Simulation summary

At the r²SCAN+rVV10 level, Si2 U1 in I4₁/amd shows a μ_spin(U) of 2.11 Bohr magnetons. At the r²SCAN-L level, B4 U1 in P4/mbm shows a μ_spin(U) of 0.00 Bohr magnetons. In experiments on UN (Fm-3m), the ordered moment is 0.75 μB (rocksalt, for U, neutron diffraction). At the BLYP level, NaCl-type UN shows a μ_spin(U) of 1.21 Bohr magnetons. According to AM05, O1 U1 in Fm-3m has a μ_spin(U) of 1.40 Bohr magnetons. At the r²SCANh level, U3Si in I4/mcm shows a μ_spin(U) of 1.21 Bohr magnetons.